Computed values

| compound | symmetry | case | observed | theory | remark | result |
|---|---|---|---|---|---|---|
| Ti2MnRu3 | #123 | - | - | WC | - | density of states within about 0.2 eV of the Fermi energy 0.758 states/eV per atom; spin polarisation in the vicinity of the Fermi level 67.23 %; largest single-site spin moment (m_max) 2.945 μB |
| RuGe | #191 | - | - | AM05 | - | density of states within about 0.2 eV of the Fermi energy 1.311 states/eV per atom |
| Ti5C2N3 | #71 | (001) biaxial strain, ε = -3% | - | hybrid DFT (HSE06) | - | density of states within about 0.2 eV of the Fermi energy 0.275 states/eV per atom; energy difference ΔE with respect to the unstrained lattice 36.91 meV per atom; avg. in-plane stress (+ = tension) -21.66 GPa |
| Pd3Al | Fm-3m | - | - | MS2 | - | density of states within about 0.2 eV of the Fermi energy 0.395 states/eV per atom; Fermi-surface average of vF 6.221 10⁵ m/s |
| HfTa2S2Se4 | #156 | - | - | DFT-LDA | - | density of states within about 0.2 eV of the Fermi energy 0.601 states/eV per atom |
| W2MoCo3 | Pmm2 | - | - | WC | - | density of states within about 0.2 eV of the Fermi energy 1.155 states/eV per atom |
| TiCo2PtSi5 | #156 | - | - | DFT (r2SCAN) | - | density of states within about 0.2 eV of the Fermi energy 0.426 states/eV per atom |
| RhCu4Al5 | #12 | - | - | HISS | - | density of states within about 0.2 eV of the Fermi energy 0.215 states/eV per atom |
| Zr4N5 | #87 | (001) biaxial strain, ε = +0.8% | - | DFT (r2SCAN) | - | density of states within about 0.2 eV of the Fermi energy 0.200 states/eV per atom; energy difference ΔE with respect to the unstrained lattice 1.354 meV per atom; avg. in-plane stress (+ = tension) 2.131 GPa |
| MnAu3Al | #11 | - | - | HISS | - | density of states within about 0.2 eV of the Fermi energy 0.217 states/eV per atom; spin polarisation in the vicinity of the Fermi level -18.54 %; largest single-site spin moment (m_max) 4.510 μB |
| FeBr4 | #121 | - | - | DFT-LDA | - | density of states within about 0.2 eV of the Fermi energy 0.751 states/eV per atom; spin polarisation in the vicinity of the Fermi level 96.73 %; largest single-site spin moment (m_max) 3.012 μB |
| Nd2InGa | #123 | - | - | DFT (PBEsol) | doubtful | density of states within about 0.2 eV of the Fermi energy 2.672 states/eV per atom; Fermi-surface average of vF 0.898 10⁵ m/s |
| SrMgSb | #139 | using the CaMgSb cell parameters | - | DFT (r2SCAN) | - | density of states within about 0.2 eV of the Fermi energy 0.225 states/eV per atom |
| MnGe | #198 | uudd state | MnGe (P213): ordered moment = 1.81 μB (for Mn, in a model of a helix of constant moment, at 1.8 K, by neutron diffraction, on a powder) | DFT (r2SCAN) | - | density of states within about 0.2 eV of the Fermi energy 0.481 states/eV per atom; largest single-site spin moment (m_max) 2.994 μB |
| VPtS2Te2 | #10 | - | - | rev-vdW-DF2 | - | density of states within about 0.2 eV of the Fermi energy 0.462 states/eV per atom; spin polarisation in the vicinity of the Fermi level 43.23 %; largest single-site spin moment (m_max) 1.400 μB |
| MgPd5Sn | #123 | - | - | BLYP | - | density of states within about 0.2 eV of the Fermi energy 0.567 states/eV per atom |
| NbWS4 | #160 | - | - | v2-sregTM | - | density of states within about 0.2 eV of the Fermi energy 0.447 states/eV per atom |
| BaLaFe2O5 | P4/mmm | - | - | DFT (r2SCAN) | - | density of states within about 0.2 eV of the Fermi energy 0.229 states/eV per atom; spin polarisation in the vicinity of the Fermi level -69.43 %; largest single-site spin moment (m_max) 3.884 μB |
| CsZn4As3 | #123 | - | - | MS1 | - | density of states within about 0.2 eV of the Fermi energy 0.058 states/eV per atom |
| A15 Nb3In | - | -0.75% axial strain in the [110] direction | - | MS1 | - | density of states within about 0.2 eV of the Fermi energy 1.428 states/eV per atom |
| RuZrNbN2 | #160 | -3% axial strain in the [0001] direction | - | DFT (r2SCAN) | - | density of states within about 0.2 eV of the Fermi energy 0.611 states/eV per atom; energy difference ΔE with respect to the unstrained lattice 12.79 meV per atom; stress along the uniaxial loading direction (positive for tension) -10.53 GPa |
| InAlB2P4 | #156 | (0001) biaxial strain, ε = -3% | - | vdW-DF-C09 | - | density of states within about 0.2 eV of the Fermi energy 0.196 states/eV per atom |
| Mn6NiBi2 | #189 | (10-10) biaxial strain, ε = -2% | - | hybrid DFT (HSE06) | - | density of states within about 0.2 eV of the Fermi energy 0.182 states/eV per atom; largest single-site spin moment (m_max) 4.487 μB; energy difference ΔE with respect to the unstrained lattice 3.716 meV per atom; avg. in-plane stress (+ = tension) -1.496 GPa |
| Zr3MoC4 | #166 | - | - | BEEF-vdW | - | density of states within about 0.2 eV of the Fermi energy 0.256 states/eV per atom |